Simulation summary

[PBEsol+SOC] cubic ScNbCo₄ (space group F4̄3m, no. 216): density of states within about 0.2 eV of the Fermi level = 1.300 states/eV per atom
[SOGGA] orthorhombic In₄NAs₃ (space group Pmm2, no. 25): density of states within about 0.2 eV of the Fermi level = 0.053 states/eV per atom
[HSE06] Al5As4Sb (space group I-4m2): theoretical band gap = 1.77 eV
[PBEsol] MoGeO2 (space group R-3m), -1% uniaxial strain along [11-20]: lowest optical phonon at the zone centre (negative if imaginary) = 75.44 cm⁻¹
[r2SCAN] trigonal K₄SeSO₆ (space group P3m1, no. 156), (0001) biaxial strain, ε = -1%: lattice constant a = 5.986 Å, lattice constant c = 7.042 Å, density = 2.761 g/cm³, mean distance to the nearest neighbour = 2.020 Å, shortest distance from O to its first shell of neighbours = 1.530 Å, longest distance from O to its first shell of neighbours = 1.689 Å
[PBEsol] C15 TaV₂, uniaxially strained by -2% along [110]: volume = 14.6 Å³/atom; vs observed: unstrained TaV2 (Fd-3m): volume = 15.29 Å³/atom (diffraction)
[GW (G₀W₀@HSE06)] tetragonal SnSi₅ (space group I4̄m2, no. 119), uniaxially strained by -1.5% along [001]: theoretical band gap = 0.88 eV
[HSE06] cubic MgZrRu₄ (space group F4̄3m, no. 216), (001) biaxial strain, ε = +2%: lowest optical phonon at the zone centre (negative if imaginary) = -62.27 cm⁻¹
[PBEsol] cubic LaYInCd (space group F4̄3m, no. 216): volume = 27.4 Å³/atom
[r2SCAN] trigonal SrRuTeO₆ (space group P312, no. 149), at 20 gigapascals: lowest optical phonon at the zone centre (negative if imaginary) = 73.51 cm⁻¹
[SevenNet-0 (machine-learned potential)] rhombohedral Hf₃ZrN₃ (space group R3m, no. 160): bulk modulus = 189 GPa
[PBEsol] tetragonal SrGeN₂ (space group I4̄2d, no. 122): theoretical band gap = 2.64 eV
[PET-OMat-S+D3(BJ) (machine-learned potential)] Zn5S2SeTe2 (space group I-4m2): formation energy = -0.60 eV/atom
[SevenNet-0 (machine-learned potential)] rhombohedral KLaTl₂I₆ (space group R3, no. 146): elastic constant C44 = 2.43 GPa, Poisson's ratio (Hill average) = 0.421, longitudinal speed of sound in a polycrystal = 1.573 km/s, transverse speed of sound in a polycrystal = 0.581 km/s, elastic Debye temperature = 52.99 K
[PET-OMat-S (machine-learned potential)] hexagonal La₂InCuSi₂ (space group P6̄m2, no. 187) (remark: without LO-TO splitting): highest zone-center phonon frequency = 352 cm-1
[PBEsol] Y2SnSe (space group R-3m): bulk modulus = 66 GPa
[r2SCAN] tetragonal FeZn₂Cu (space group P4/mmm, no. 123): lowest optical phonon at the zone centre (negative if imaginary) = 122.5 cm⁻¹
[HSE06] hexagonal MoNb₄N₅ (space group P6̄m2, no. 187): theoretical band gap = 0.00 eV
[PET-OMat-S (machine-learned potential)] RbLuS2 (space group P63/mmc), on the lattice of RbScS2: lowest optical phonon at the zone centre (negative if imaginary) = 40.47 cm⁻¹
[r2SCAN] orthorhombic GaO (space group Immm, no. 71), at 4 gigapascals (remark: without LO-TO splitting): highest zone-center phonon frequency = 611 cm-1
[MACE-MPA-0 (machine-learned potential)] orthorhombic Ba₄SeS₂Te (space group Pmmm, no. 47): formation energy = -1.96 eV/atom
[r2SCAN] rhombohedral SrCO₃ (space group R3m, no. 160), uniaxially strained by -1.5% along [0001]: energy relative to the unstrained cell = 0.590 meV/atom, uniaxial stress, positive in tension = -0.641 GPa
[rev-vdW-DF2] hexagonal KBaSb (space group P6₃/mmc, no. 194): theoretical band gap = 0.36 eV
[optPBE-vdW] rhombohedral BSe (space group R3̄m, no. 166): volume = 17.0 Å³/atom